{"formula": "Mg2GaAl3O8", "sg": "Cm, no. 8", "case": "+1.2% [010] uniaxial strain", "xc": "DFT-PBEsol", "longest distance from O to its first shell of neighbours [Å]": 2.042, "mean transverse strain [%]": -0.438}
{"formula": "PtNi3Si4", "sg": "Pm, no. 6", "xc": "DFT-r2SCAN", "density of states within about 0.2 eV of the Fermi level [states/eV per atom]": 0.256}
{"formula": "LaBiAl2O6", "sg": "P-3m1, no. 164", "xc": "DFT-r2SCAN", "volume [Å³ per atom]": 13}
{"formula": "NaAg2MnF6", "sg": "P21/c, no. 14", "xc": "PBE+U", "formation energy [eV per atom]": -2.2}
{"formula": "Co4C2AsCl", "sg": "P-6m2", "xc": "DFT-PBEsol", "volume [Å³ per atom]": 11}
{"formula": "CdZnTe2", "sg": "P-4m2, no. 115", "case": "-0.5% [100] uniaxial strain", "xc": "DFT-PBEsol", "volume [Å³ per atom]": 31}
{"formula": "InGaAlN3", "sg": "P3m1, no. 156", "xc": "DFT-PBEsol", "volume [Å³ per atom]": 12}
{"formula": "WMoTa2S8", "sg": "P3m1, no. 156", "case": "under biaxial strain of -1.5% in the (0001) plane", "xc": "PBE+D3(BJ)", "volume [Å³ per atom]": 18}
{"formula": "BaAg2O2", "sg": "I41/amd", "case": "+0.5% biaxial strain in the (110) plane", "xc": "DFT-PBEsol", "remark": "doubtful: the differences between the cells may be largely numerical noise or rounding", "hole mass (harmonic mean over directions) [m_e]": 0.559}
{"formula": "Sn3Si", "sg": "P-4m2", "xc": "DFT (LDA)", "bulk modulus [GPa]": 54}
{"formula": "Cd4SnGeSi2N8", "sg": "P1", "case": "on the lattice of Zn4SnGeSi2N8", "xc": "PBE+D3", "hole mass (harmonic mean over directions) [m_e]": 1.409}
{"formula": "B2 TaRu", "sg": "Pm-3m, no. 221", "observed": "volume 16.19 Å³/atom (diffraction)", "xc": "TPSS", "volume [Å³ per atom]": 16}
{"formula": "SrLaScO4", "sg": "I4mm, no. 107", "xc": "DFT-PBEsol", "lowest optical phonon at the zone centre (negative if imaginary) [cm⁻¹]": -70.74}
{"formula": "ZnMnPO5", "sg": "C2/c, no. 15", "xc": "PBE+U", "volume [Å³ per atom]": 12}
{"formula": "CoNi3Si4", "sg": "Pm", "case": "-1.5% biaxial strain in the (010) plane", "xc": "CHGNet 0.3.0 (machine-learned potential)", "remark": "doubtful: it relaxed to a cell whose proportions differ from the given one's by over 8%", "volume [Å³ per atom]": 12}
{"formula": "MgHfO3", "sg": "R3c, no. 161", "xc": "DFT-HSE06", "computed smallest direct gap [eV]": 6.942}
{"formula": "ZnHfO3", "sg": "R3c, no. 161", "xc": "DFT-PBEsol", "static dielectric constant": 28}
{"formula": "RuCoPtAg", "sg": "Pmmm, no. 47", "case": "at 4.5 GPa", "xc": "LDA (VWN)", "density of states within about 0.2 eV of the Fermi level [states/eV per atom]": 1.626, "mean Fermi velocity [10⁵ m/s]": 2.563, "spin polarisation near the Fermi level [%]": -17.60, "largest spin moment on one atom [μB]": 1.403}
{"formula": "spinel HgCr2S4", "observed": "a = 10.235 Å (spinel), density 5.32 g/cm³ (spinel)", "xc": "DFT-PBEsol", "lattice constant a [Å]": 10.17, "density [g/cm³]": 5.473, "mean distance to the nearest neighbour [Å]": 2.400, "shortest distance from Cr to its first shell of neighbours [Å]": 2.383, "longest distance from Cr to its first shell of neighbours [Å]": 2.383}
{"formula": "CsGaS2-mC16", "sg": "C2/c", "case": "+2.4% biaxial strain in the (001) plane, other dimensions held", "xc": "HSE06@PBE", "computed smallest direct gap [eV]": 3.924}
{"formula": "Na2SO", "sg": "P31m, no. 157", "xc": "mBJ", "computed band gap [eV]": 3.6}
{"formula": "Nb4AlC3 MAX phase", "xc": "PET-OMAD-S (machine-learned potential)", "volume [Å³ per atom]": 13}
{"formula": "B2 NiAl", "sg": "Pm-3m, no. 221", "case": "-2.4% [001] uniaxial strain", "xc": "DFT-PBE", "lowest optical phonon at the zone centre (negative if imaginary) [cm⁻¹]": 290.7}
{"formula": "Hf2TiSe6", "case": "sheet", "xc": "DFT-PBE", "ionization potential [eV]": 5.2}
{"formula": "HfZrO4", "sg": "I41/a", "case": "+4.5% shear strain between [110] and [001]", "xc": "DFT-PBE", "mean distance to the nearest neighbour [Å]": 2.063, "shortest distance from Hf to its first shell of neighbours [Å]": 2.076, "longest distance from Hf to its first shell of neighbours [Å]": 2.098}
{"formula": "MnPtBi", "sg": "P42/mmc, no. 131", "xc": "rev-vdW-DF2", "volume [Å³ per atom]": 22}
{"formula": "In2AsSb", "sg": "Pmm2, no. 25", "xc": "DFT-r2SCAN", "volume [Å³ per atom]": 32}
{"formula": "Ba3SrTa2O9", "sg": "P-3m1, no. 164", "case": "under biaxial strain of +2% in the (11-20) plane", "xc": "r²SCAN+rVV10", "computed band gap [eV]": 3.8}
{"formula": "WMoS4", "sg": "P-6m2", "case": "+1% uniaxial strain along [1-100]", "xc": "PBE+D3(BJ)", "mean transverse strain [%]": -0.169}
{"formula": "ZrFe6Si6", "sg": "Cmmm, no. 65", "case": "+2.25% [1-100] uniaxial strain", "xc": "DFT-PBE", "remark": "doubtful", "lattice constant a [Å]": 4.866, "lattice constant b [Å]": 8.676, "lattice constant c [Å]": 7.766, "density [g/cm³]": 6.024, "mean distance to the nearest neighbour [Å]": 2.422, "shortest distance from Fe to its first shell of neighbours [Å]": 2.398}
{"formula": "CaTiMoO6", "sg": "P312, no. 149", "case": "+2% axial strain along [0001] at fixed cross-section", "xc": "DFT-r2SCAN", "computed smallest direct gap [eV]": 3.154}
{"formula": "HfZrBr4Cl4", "sg": "P2, no. 3", "xc": "DFT (LDA)", "volume [Å³ per atom]": 26}